Na₄H₃F in Pm-3m, No. 221, -1% uniaxial strain parallel to [110] by DFT (PBEsol) → average volume per atom 13 Å3/atom
KYCrO₃ in Imm2, No. 44 by MACE-MPA-0 (machine-learned potential) (remark: not the ground state) → average volume per atom 14 Å3/atom
CoNiAl₂ in P2₁, No. 4, -3% uniaxial strain parallel to [100] by DFT (PBEsol) → average volume per atom 12 Å3/atom
sudburyite (PdSb) in P63/mmc by PET-OMat-S (machine-learned potential) → average volume per atom 21 Å3/atom [experiment: volume = 20.10 Å³/atom (diffraction)]
NaGeI₃ in R3m, No. 160 by PET-OMat-S (machine-learned potential) → average volume per atom 48 Å3/atom
In₂Al₃N₅ in R-3m, No. 166, (0001) in-plane biaxial strain of +1.2% by PET-OMAD-S (machine-learned potential) → average volume per atom 10 Å3/atom
EuAg4C4 in P42/n by PBE+U → average volume per atom 17 Å3/atom
TiSiC₂ in P3m1, No. 156 by PET-OMAD-S (machine-learned potential) → average volume per atom 12 Å3/atom
TiW4 in C2/m, -2.25% uniaxial strain along [010] by EAM (force field) → average volume per atom 16 Å3/atom
GaTe in R3m, No. 160 by DFT (LDA) → average volume per atom 29 Å3/atom [experiment: GaTe (C2/m): volume = 29.94 Å³/atom (diffraction)]
CdSnO2 in P21/m, at 3 GPa by PBE+D3(BJ) → average volume per atom 16 Å3/atom
Fe₂OSe in Cmmm, No. 65, (001) in-plane biaxial strain of +2% by DFT (PBEsol) → average volume per atom 13 Å3/atom
AlPO₄ in I-4, No. 82 by MACE-MPA-0 (machine-learned potential) → average volume per atom 16 Å3/atom [experiment: AlPO4 (P3121): volume = 12.89 Å³/atom (diffraction)]
SnSi₃ in P3m1, No. 156, at 3 GPa by PET-OMat-S (machine-learned potential) → average volume per atom 23 Å3/atom
MoWS₄ in P-6m2, No. 187 by PBE+D3(BJ) → average volume per atom 17 Å3/atom
Sn₂Zn₃O₅ in Imm2, No. 44 by SevenNet-l3i5 (machine-learned potential) → average volume per atom 17 Å3/atom
S₂SiO₆ in P2₁/c, No. 14 by SevenNet-l3i5 (machine-learned potential) → average volume per atom 13 Å3/atom
AgSbCl₄ in P3m1, No. 156 by PBE+D3(BJ) → average volume per atom 27 Å3/atom
V₂CrCo₆Ni₃ in R-3m, No. 166 by DFT (PBE) → average volume per atom 11 Å3/atom
SnPb₃S₄ in Cmmm, No. 65 by DFT (PBEsol) → average volume per atom 25 Å3/atom
CdZnMn₄O₈ in F222, No. 22 by DFT (PBEsol) → average volume per atom 11 Å3/atom
Ca₂OF₂ in Cmmm, No. 65 by DFT (PBEsol) → average volume per atom 14 Å3/atom
Sc2AlBN4 in P3m1, at 8 GPa by PET-OMAD-S (machine-learned potential) → average volume per atom 11 Å3/atom
Al₄TeSeS₂ in P3m1, No. 156 by PBE+D3(BJ) → average volume per atom 24 Å3/atom